Simulation summary

L12 TiZn3 (111), 6.7 Å thick by DFT-PBEsol → surface energy σ 1.68 J m⁻²
Ag6InSn (space group P4/mmm), neutral Sn interstitial, 32-atom cell by DFT-PBE (remark: doubtful) → mean density of states in a window of roughly ±0.4 eV centred on E_F 0.317 states/eV per atom
Cs6CuAgO2 (space group P-6m2, no. 187) by DFT-PBEsol → mean atomic volume 37.9 Å³/atom
CdZnS2, slab cut parallel to the (11-20) plane, about 8 Å thick, orientation given in the ordered crystal's axes, with selenium in place of the outermost sulfur by DFT-PBEsol → EA 3.92 eV
Zr2Ta5C7 (space group C2/m, no. 12), neutral C vacancy (V_C) (site 2 of 4), supercell size: 28 atoms by DFT-PBEsol → mean density of states in a window of roughly ±0.4 eV centred on E_F 0.304 states/eV per atom
Li4Zn4As3P (space group P-43m, no. 215) by DFT-PBEsol → incompressibility 63 GPa
PtTe (space group R-3m) by rev-vdW-DF2 → lattice parameter a 3.986 angstrom, lattice parameter c 20.22 angstrom, mass density 11.56 g cm⁻³, nearest-neighbor distance averaged over all atoms 2.621 angstrom, mean interlayer spacing ⟨d⟩ 6.739 angstrom [measured: a = 3.961, c = 19.815 Å (ZrCl-type rhombohedral, 200 K, hexagonal setting, single crystal x-ray diffraction)]
BaCaZr2O6 (space group I-42m, no. 121) by DFT-r2SCAN → mean atomic volume 14.0 Å³/atom
NaLiAsPN4 (space group I-4), neutral O interstitial, 32-atom cell, from the pure elements by DFT-PBEsol → E_form 0.72 eV
NaLi2Sc3N3Cl3 (010) (space group Cm, no. 8), 5.0 Å thick by DFT-PBEsol → EA 2.79 eV
MgZnTe2 (11-20) (space group P3m1, no. 156), 6.6 Å thick by PET-MAD-S 1.6 (machine-learned potential) → surface energy σ 0.34 J m⁻²
CdO (space group F-43m), (110) surface, 10.6 Å film by MACE-MPA-0 (machine-learned potential) → surface energy σ 0.71 J m⁻² [measured: CdO (Fm-3m): mean surface energy 0.5 J/m² (rough surface enthalpy from heat of dissolution of powder, heat of solution calorimetry)]
Cd2SSe (space group P-4m2, no. 115) by DFT-PBEsol → lattice parameter a 4.214 angstrom, lattice parameter c 5.961 angstrom, mass density 5.267 g cm⁻³, nearest-neighbor distance averaged over all atoms 2.561 angstrom, mean nearest-neighbour (NN) distance of selenium for a coordination number of 4 2.624 angstrom
Si3H (space group P-3m1, no. 164), isolated sheet, 1 ML by rev-vdW-DF2 → cleavage energy 0.22 J m⁻²
K2Sb2HfS6 (10-10) (space group P-3, no. 147), 11.7 Å thick by DFT-PBEsol → nearest-neighbor distance averaged over all atoms 2.590 angstrom, film thickness measured between the outermost atomic centers 10.07 angstrom, shortest nearest-neighbor distance 2.391 angstrom
ScGa2AlO6 (space group R3), Ge substituting for Al, 1 in 4 by DFT-r2SCAN → substitution energy 6.39 eV